{"compound": "monoclinic NaErO2", "space_group": "C2/c, #15", "method": "DFT-r2SCAN", "ν of the strongest IR band [cm-1]": 294, "intensity of the strongest IR band [km/mol]": 736, "total infrared absorption intensity [km/mol]": 2478, "ω_LO,max [cm-1]": 594}
{"compound": "CaVP2O7", "space_group": "P-1", "method": "DFT-HSE06", "optical permittivity ε_opt": 2.85, "index of refraction (n)": 1.69, "birefringence δ": 0.020, "optical reflectivity at photon energies below E_g": 0.065, "electronic contribution to the polarizability [Å³ per formula unit]": 11.7}
{"compound": "tetragonal Ag2ScInS4", "space_group": "I-4, #82", "system": "300 K", "method": "DFT-r2SCAN", "phonon frequency below which 50% of the heat is carried for a grain size of 100 nm [cm-1]": 25, "phonon frequency below which 90% of the heat is carried for a grain size of 100 nm [cm-1]": 97}
{"compound": "tetragonal Ba2FeReO6", "space_group": "I4/mmm, #139", "method": "r2SCAN+U", "E_form [eV per atom]": -2.49}
{"compound": "monoclinic Ba2Cu2Te2S", "space_group": "C2/m, #12", "method": "r2SCAN and r2SCAN+rVV10", "static relative permittivity": 15.0}
{"compound": "trigonal BiSb2Te3", "space_group": "P-3m1, #164", "method": "r2SCAN+rVV10", "percentage lattice strain Δa/a at 1% volume dilatation": 0.15, "axial strain ε_c (%) at a volume strain of 1%": 0.69}
{"compound": "tetragonal AgCu2SbS4", "space_group": "I-42m, #121", "method": "DFT-r2SCAN", "coefficient of thermal expansion (CTE) in the a direction at 300 K [10⁻⁶/K]": 13.2, "thermal expansion coefficient along the b axis at 300 K [10⁻⁶/K]": 13.2, "linear thermal expansion coefficient along the c axis at 300 K [10⁻⁶/K]": 5.5}
{"compound": "trigonal cesium bismuth bromide", "system": "CB electrons", "method": "r2SCAN+SOC", "absolute Seebeck coefficient S(T = 300 K) at doping level N = 1e+18 cm⁻³ [μV K⁻¹]": -460, "absolute Seebeck coefficient S(T = 300 K) at doping level N = 1e+19 cm⁻³ [μV K⁻¹]": -267, "absolute Seebeck coefficient S(T = 300 K) at doping level N = 1e+20 cm⁻³ [μV K⁻¹]": -110, "absolute Seebeck coefficient S(T = 300 K) at doping level N = 1e+21 cm⁻³ [μV K⁻¹]": -22}
{"compound": "rhombohedral BaPtF", "space_group": "R-3m, #166", "method": "r2SCAN+SOC", "remark": "The undoped crystal's own electrons and holes change the coefficient by 10 μV/K or more up to 10¹⁹ per cm³ at 600 K and up to 10²⁰ at 900 K, and the second set's often at heavier doping and lower temperature too. Those values, of which some even have their sign reversed, hang on the gap, and on giving electrons and holes the same relaxation time. r2SCAN usually makes a gap too narrow. HSE06 gives these bands a gap of 0.75 eV", "undoped conductivity σ divided by scattering time τ at 300 K [×10¹⁸ per Ω m s]": 0.00041, "undoped conductivity σ divided by scattering time τ at 600 K [×10¹⁸ per Ω m s]": 0.11, "undoped conductivity σ divided by scattering time τ at 900 K [×10¹⁸ per Ω m s]": 0.84}
{"compound": "orthorhombic HgZnSe2", "space_group": "Pna21, #33", "method": "r2SCAN+SOC", "remark": "The undoped crystal's own electrons and holes change the coefficient by 10 μV/K or more up to 10¹⁸ per cm³ at 600 K and up to 10¹⁹ at 900 K, and the second set's often at heavier doping and lower temperature too. Those values, of which some even have their sign reversed, hang on the gap, and on giving electrons and holes the same relaxation time. r2SCAN usually makes a gap too narrow. HSE06 gives these bands a gap of 0.96 eV", "Seebeck coefficient S of the undoped material at 300 K [μV K⁻¹]": -656, "Seebeck coefficient S of the undoped material at 600 K [μV K⁻¹]": -333, "Seebeck coefficient S of the undoped material at 900 K [μV K⁻¹]": -224}
{"compound": "tetragonal La5InTe8", "space_group": "I-4, #82", "method": "r2SCAN+rVV10 and r2SCAN", "ν of the strongest IR band [cm-1]": 106, "intensity of the strongest IR band [km/mol]": 1068, "total infrared absorption intensity [km/mol]": 3656, "ω_LO,max [cm-1]": 163}
{"compound": "tetragonal Al2AsP", "space_group": "P-4m2, #115", "method": "DFT-r2SCAN", "effective LO phonon energy ħω_LO [meV]": 56}
{"compound": "ScPoBr", "space_group": "Pmmn", "method": "r2SCAN+rVV10", "Sc-projected mean phonon frequency [cm-1]": 180, "Po-projected mean phonon frequency [cm-1]": 77, "Br-projected mean phonon frequency [cm-1]": 100}
{"compound": "trigonal CaRe3(OH)3S4·3H2O", "space_group": "P-3, #147", "method": "r2SCAN+rVV10", "root-mean-square displacement of calcium along the c axis at 298 K [Å]": 0.107, "root-mean-square displacement of calcium perpendicular to the c axis at 298 K [Å]": 0.103, "root-mean-square displacement of rhenium along the c axis at 298 K [Å]": 0.080, "root-mean-square displacement of rhenium perpendicular to the c axis at 298 K [Å]": 0.083, "root-mean-square displacement of oxygen along the c axis at 298 K [Å]": 0.135, "root-mean-square displacement of oxygen perpendicular to the c axis at 298 K [Å]": 0.138}
{"compound": "Bi2Ge3Te6", "space_group": "R-3m", "method": "r2SCAN+rVV10", "convex hull distance ΔE_hull [meV per atom]": 43, "cohesive energy (E_coh) [eV per atom]": 3.07, "density ρ [g/cm³]": 7.01, "formation energy E_f calculated with spin–orbit coupling (SOC) [eV per atom]": -0.091, "expt.": "density 7.111 g/cm³ (trigonal, X-ray density), formation enthalpy -266.9 kJ/mol (powder, 298 K, EMF of concentration cells)"}
{"compound": "orthorhombic Ti2Ge3Si", "space_group": "Pmma, #51", "system": "300 K", "method": "DFT-r2SCAN", "cubic anharmonicity of the forces at classical thermal amplitudes as a percentage of the harmonic term": 16, "100 × τ_4ph⁻¹/τ_total⁻¹ for heat-carrying modes": 4, "wave-like tunneling share of κ_L in percent": 2}